{"compound": "TaIr2Al5", "space_group": "#139", "system": "fixed TaCo2Al5 cell", "method": "r²SCAN", "elastic constant C33 [GPa]": 365.5, "elastic constant C44 [GPa]": 158.7, "Poisson's ratio (Hill average)": 0.259, "longitudinal speed of sound in a polycrystal [km/s]": 6.496, "transverse speed of sound in a polycrystal [km/s]": 3.703, "elastic Debye temperature [K]": 514.8}
{"compound": "Mg2ZrSnO6", "space_group": "#146", "method": "RS-DDH", "theoretical band gap [eV]": 6.5}
{"compound": "Ba2Pt3CuSn4", "space_group": "#115", "system": "P = 1.5 GPa", "method": "HSEsol", "density of states within about 0.2 eV of the Fermi level [states/eV per atom]": 0.408}
{"compound": "BaCa3S4", "space_group": "Cmmm", "method": "BLYP", "elastic Debye temperature [K]": 362.5}
{"compound": "ordered Hg0.5Zn0.5O", "space_group": "#141", "method": "r²SCAN", "volume [Å³/atom]": 12}
{"compound": "Ta2VFe3", "space_group": "R-3m", "method": "SevenNet-0 (machine-learned potential)", "elastic constant C44 [GPa]": 41.15, "Poisson's ratio (Hill average)": 0.364, "longitudinal speed of sound in a polycrystal [km/s]": 4.464, "transverse speed of sound in a polycrystal [km/s]": 2.062, "elastic Debye temperature [K]": 291.4}
{"compound": "Fe3Sn", "space_group": "#194", "system": "+1% (10-10) biaxial strain", "method": "HSEsol", "remark": "doubtful", "volume [Å³/atom]": 14, "experiment": "unstrained Fe3Sn (P63/mmc): volume = 13.98 Å³/atom (diffraction)"}
{"compound": "Mg2Cu4SiGeS6Se2", "space_group": "#8", "system": "P = 5 GPa", "method": "OFR2", "mean electron effective mass [m_e]": 0.28}
{"compound": "CuBSSe", "space_group": "#9", "system": "(100) biaxial strain, ε_∥ = +1.6%, ε_⊥ = 0", "method": "HSE06", "mean distance to the nearest neighbour [Å]": 2.080, "shortest distance from Se to its first shell of neighbours [Å]": 2.090, "longest distance from Se to its first shell of neighbours [Å]": 2.095}
{"compound": "Sn5Se2I6", "space_group": "#12", "method": "rev-vdW-DF2", "hole mass (harmonic mean over directions) [m_e]": 0.904}
{"compound": "CIN", "space_group": "#160", "method": "DD-RSH-CAM", "theoretical smallest direct gap [eV]": 7.657}
{"compound": "ordered GaSb0.25As0.75", "space_group": "#6", "method": "r2SCAN50", "theoretical band gap [eV]": 2.7, "experiment": "GaSb0.25As0.75 (alloy, F-43m): band gap = 1.08 eV (film, 300 K, photoemission)"}
{"compound": "FeCoNi6B4", "space_group": "#38", "system": "P = 12 GPa", "method": "r²SCAN", "net magnetic moment [μB/atom]": 0.4}
{"compound": "trizinc diantimonide", "space_group": "#12", "system": "-1.2% (010) biaxial strain", "method": "PBEsol", "volume [Å³/atom]": 24}
{"compound": "Zn3SeTe2", "space_group": "#21", "method": "HSE06", "remark": "doubtful: it includes the strain energy of another functional's geometry", "formation energy [eV/atom]": -0.5}
{"compound": "MoRhNi2", "space_group": "#123", "method": "r2SCAN+SOC", "net magnetic moment [μB/atom]": 0.3}
{"compound": "NbMn8Co3", "space_group": "P3m1", "method": "LDA", "remark": "doubtful: it includes the strain energy of another functional's geometry", "formation energy [eV/atom]": 0.0}
{"compound": "Ca2Li5Al2", "space_group": "P4/mmm", "method": "optPBE-vdW", "formation energy [eV/atom]": 0.0}
{"compound": "Hf3Te2Se", "space_group": "#155", "method": "PET-OMat-S (machine-learned potential)", "remark": "without LO-TO splitting", "highest zone-center phonon frequency [cm-1]": 197}
{"compound": "K2Au2HfTe4", "space_group": "#21", "method": "HSE06", "density [g/cm³]": 6.557, "mean distance to the nearest neighbour [Å]": 2.973, "lattice constant a [Å]": 6.160, "lattice constant b [Å]": 15.07, "lattice constant c [Å]": 6.336, "mean distance from the Hf site to its 4 nearest neighbours [Å]": 2.727}
{"compound": "Pd4Co5", "space_group": "#139", "method": "SOGGA", "density of states within about 0.2 eV of the Fermi level [states/eV per atom]": 0.929, "spin polarisation near the Fermi level [%]": -69.90, "largest spin moment on one atom [μB]": 1.849}
{"compound": "Mg3La2O6", "space_group": "#160", "method": "SevenNet-l3i5 (machine-learned potential)", "remark": "doubtful: the cell is unstable against strain in DFT", "bulk modulus [GPa]": 95}
{"compound": "Rb3K2AuSb2", "space_group": "R-3m", "method": "GW (G0W0 from HSE06)", "theoretical smallest direct gap [eV]": 2.221}
{"compound": "HgBi2O4", "space_group": "#12", "method": "MACE-MPA-0 (machine-learned potential)", "formation energy [eV/atom]": -1.1}